First-principles data

SmRu2Ge2 (I4/mmm)
functional: DFT (PBEsol)
a-axis lattice constant: 4.218 Å
unit-cell parameter c: 10.04 Å
D_calc: 9.249 g/cc
nearest-neighbor distance averaged over all atoms: 2.590 Å
separation of the closest pair of atoms: 2.422 Å
experiment: a = 4.229, c = 9.933 Å (diffraction)

Mn₂NiAl₃ (P4/mmm, #123), (110) face, 7.8 Å thick film
functional: HISS
workfunction: 4.50 eV

CuBS2 (I-42d), In substituting for Cu, 1 in 10
functional: HSE06 hybrid DFT
substitution energy: 3.57 eV

ZrNi₃Ge₂ (P6₃/mmc, #194), (101̄0) face, 10.3 Å thick film
functional: r2SCAN meta-GGA
workfunction: 4.68 eV

Zr₆IrBi₂ (P6̄2m, #189)
functional: TM
atomic volume: 22.2 Å3/atom

Ti₂W (I4/mmm, #139), neutral antisite titanium on the tungsten sublattice, calculated in a cell of 27 atoms
functional: r2SCAN meta-GGA
mean radial displacement of the defect's first coordination shell (positive outward): 0.092 Å
largest host-atom relaxation distance: 0.105 Å

Ba2SH2 (P-3m1), (10-11) surface, 10.2 Å film
functional: HSE06 hybrid DFT
calculated VBM–CBM gap: 3.01 eV

TaNb₂AlB₈ (P6/mmm, #191), vanadium on the tantalum site, substitution level 1/4
functional: r2SCAN meta-GGA
electronic DOS in a window of about ±0.4 eV centered on the Fermi energy: 0.259 states/eV per atom

TaRuO₄ (I4₁md, #109)
functional: PBEsol+DMFT
calculated VBM–CBM gap: 0.26 eV

Cd₅ZnSe₆ (P31m, #157), (101̄0) face, 12.8 Å thick film
functional: Stillinger-Weber (force field)
surface energy σ: 0.79 J/m^2

In₅N₂P₂Sb (I4̄m2, #119), (100) face, 5.9 Å thick film
functional: HSE06 hybrid DFT
electronic DOS in a window of about ±0.2 eV centered on the Fermi energy: 0.103 states/eV per atom

MgTi₃C (Pm3̄m, #221), tin on the magnesium site, substitution level 1/8
functional: DFT-LDA
remark: doubtful: it includes the strain energy of another functional's geometry
substitution energy: -2.03 eV

Sn₃Ge₂S₂Se₈ (Cm, #8)
functional: HSE06+D3
calculated Eg (direct): 1.076 eV

Ir₃Pt (R3̄m, #166), (112̄0) face, 6.8 Å thick film
functional: HSE06 hybrid DFT
workfunction: 4.97 eV

Si₅C (P4̄m2, #115), neutral silicon vacancy (site 2 of 6), 48-atom simulation cell, C-rich chemical potentials
functional: TM
remark: doubtful: it includes the strain energy of another functional's geometry
E_f: 2.36 eV

copper(III) fluoride (P6₃22, #182), neutral copper vacancy, calculated in a cell of 24 atoms
functional: MVS
remark: doubtful: the cells may be in different spin or electronic states, so their differences needn't come from the stated change
total spin moment per cell: 0.433 Bohr magnetons

Sr₂UAg₂S₅ (C2/m, #12)
functional: HSE06 hybrid DFT
magnetic moment: 0.20 Bohr magnetons per atom

Na2PbMnCl6 (R3), S substituting for Cl (site 1 of 2), 1 in 24
functional: PBEsol+DMFT
maximum long-time d-shell magnetic moment in the paramagnetic phase: 4.868 Bohr magnetons
maximum instantaneous local moment of a d shell: 4.881 Bohr magnetons

Fe₄Co₃ (R3̄m, #166), (0001) face, 5.7 Å thick film
functional: v2-sregTM
workfunction: 4.13 eV

ordered ZnS₀.₂₅Se₀.₇₅ (Cm, #8), neutral sulfur vacancy, pure-element reservoirs, 32-atom supercell
functional: PET-OMAD-S (machine-learned potential)
E_f: 3.55 eV

stannite-type Cu₂HgSiTe₄, sulfur on the tellurium site, substitution level 1/16
functional: HSE06 hybrid DFT
remark: doubtful: it includes the strain energy of another functional's geometry
substitution energy: -0.26 eV

CeAgSi₂ (Cmcm, #63)
functional: vdW-DF2
electronic DOS in a window of about ±0.2 eV centered on the Fermi energy: 1.445 states/eV per atom
spin polarisation in the vicinity of the Fermi level: 45.25 %
maximum atom-resolved spin moment: 0.437 Bohr magnetons

silver trifluoride (Pnma, #62), (001) face, 8.4 Å thick film
functional: HSE06 hybrid DFT
IP: 9.51 eV

Li₃AlGa₂O₆ (C2/m, #12), neutral antisite gallium on the lithium sublattice (site 2 of 2), pure-element reservoirs, 36-atom supercell
functional: r2SCAN meta-GGA
E_f: 6.30 eV

TaPd (P4/nmm, #129), (110) face, 7.0 Å thick film
functional: r2SCAN meta-GGA
electronic DOS in a window of about ±0.2 eV centered on the Fermi energy: 0.696 states/eV per atom

Ba₂TiFeO₆ (Fm3̄m, #225), neutral iron vacancy, calculated in a cell of 40 atoms
functional: PBEsol+DMFT
maximum long-time d-shell magnetic moment in the paramagnetic phase: 2.969 Bohr magnetons
maximum instantaneous local moment of a d shell: 3.221 Bohr magnetons

K₂LiP (Cmcm, #63)
functional: MS1
atomic volume: 28.0 Å3/atom

RbMgIrCl₆ (P312, #149), neutral interstitial hydrogen atom, pure-element reservoirs, 27-atom supercell
functional: DFT (PBEsol)
E_f: 1.01 eV

Ag₂CdGeSe₃Te (Cm, #8), (010) face, 4.2 Å thick film
functional: GAM
calculated Eg (direct): 1.764 eV

IrIn2O6 (P42/mnm), (001) surface, 4.9 Å film
functional: HSE06 hybrid DFT
remark: doubtful: it includes the strain energy of another functional's geometry
surface energy σ: 1.67 J/m^2

WRh₃Al₂ (P4/mmm, #123)
functional: r2SCAN meta-GGA
E_f: -0.80 eV atom⁻¹

Ba₃Ru₄Ga₄ (I4̄2m, #121), neutral interstitial oxygen atom, calculated in a cell of 33 atoms
functional: r2SCAN meta-GGA
largest host-atom relaxation distance: 0.350 Å